With GFN1-xTB (tight binding), we obtain for In2GaAlN4 (space group Fmm2) a volume of 14.8 Å³ per atom.
Calculations on Cr<sub>2</sub>CN (space group P4/mmm, No. 123) with LDA (VWN) yield a net magnetic moment of 0.00 μB per atom.
Calculations on MnSe (space group R-3m) with BLYP yield a largest spin moment on one atom of 4.158 μB.
With PBEsol, we obtain for ordered Hf<sub>0.25</sub>Zr<sub>0.75</sub>N (space group Cmmm, No. 65) (-1.6% biaxial strain in the (010) plane) a density of states within about 0.2 eV of the Fermi level of 0.309 states/eV per atom, an energy relative to the unstrained cell of 13.33 meV/atom and a mean in-plane stress, positive in tension of -12.00 GPa.
With LDA, we obtain for SnGe2SiO8 (space group C2/m) (-1.5% biaxial strain in the (001) plane) a longest distance from Sn to its first shell of neighbours of 2.013 Å and a strain normal to the (001) plane of 1.635 %.
With optB88-vdW, we obtain for Cs3Sr (space group Pm-3m) an elastic constant C44 of 2.69 GPa and a Poisson's ratio (Hill average) of 0.328.
Calculations on SrHfSb<sub>2</sub>Te<sub>2</sub> (space group P4mm, No. 99) with WC yield a volume of 27.6 Å³ per atom.
With PBE, we obtain for Hf<sub>2</sub>Au (space group I4/mmm, No. 139) a density of states within about 0.2 eV of the Fermi level of 0.355 states/eV per atom and a mean Fermi velocity of 4.968 10⁵ m/s.
With MACE-MPA-0 (machine-learned potential), we obtain for ordered Ge<sub>0.5</sub>Sn<sub>0.5</sub>S<sub>0.5</sub>Te<sub>0.5</sub> (space group P4/mmm, No. 123) (at 2 GPa) a volume of 25.4 Å³ per atom.
With GFN1-xTB (tight binding), we obtain for ordered W<sub>0.5</sub>Mo<sub>0.5</sub>S<sub>0.25</sub>Se<sub>1.75</sub> (space group Pm, No. 6) (+3% biaxial strain in the (001) plane) (remark: doubtful: it relaxed to a cell whose proportions differ from the given one's by over 8%) a hole mass (harmonic mean over directions) of 0.572 m_e, an energy relative to the unstrained cell of 18.44 meV/atom and a mean in-plane stress, positive in tension of 4.917 GPa.
With PET-OMat-S (machine-learned potential), we obtain for ordered Cd<sub>0.5</sub>Zn<sub>0.5</sub>S (space group P3m1, No. 156) (+2.4% biaxial strain in the (10-10) plane, other dimensions held) an energy relative to the unstrained cell of 10.90 meV/atom and a mean in-plane stress, positive in tension of 2.993 GPa.
Calculations on ThAu<sub>2</sub> (space group P6/mmm, No. 191) (at 3 GPa) with WC (remark: doubtful) yield a mean Fermi velocity of 4.548 10⁵ m/s.
Calculations on 3C-SiC (space group F-43m) with RPBE+D3 yield an energy relative to the Cm structure of -705.1 meV/atom.
In experiments on ZnS (F-43m), the density is 4.09 g/cm³ (α, cubic, 293 K) and a = 5.41 Å (cubic, 300 K). Calculations on zinc-blende ZnS (space group F-43m) with PBE+D3(BJ) yield a density of 4.162 g/cm³, a mean distance to the nearest neighbour of 2.329 Å, a lattice constant a of 5.377 Å and a shortest distance from Zn to another atom of 2.329 Å.
When unstrained K2Se3 (Cmc21) is measured, the volume is 30.89 Å³/atom (diffraction). With PBE+D3(BJ), we obtain for K<sub>2</sub>Se<sub>3</sub> (space group Cmc2<sub>1</sub>, No. 36) (-3% biaxial strain in the (010) plane) a volume of 28.6 Å³ per atom.
With PBEsol, we obtain for YP (space group Fm-3m) a density of states within about 0.2 eV of the Fermi level of 0.114 states/eV per atom, a shear modulus (Hill average) of 61.98 GPa, a Young's modulus (Hill average) of 151.7 GPa, an elastic constant C11 of 220.9 GPa, an elastic constant C12 of 27.08 GPa and an elastic constant C44 of 45.59 GPa.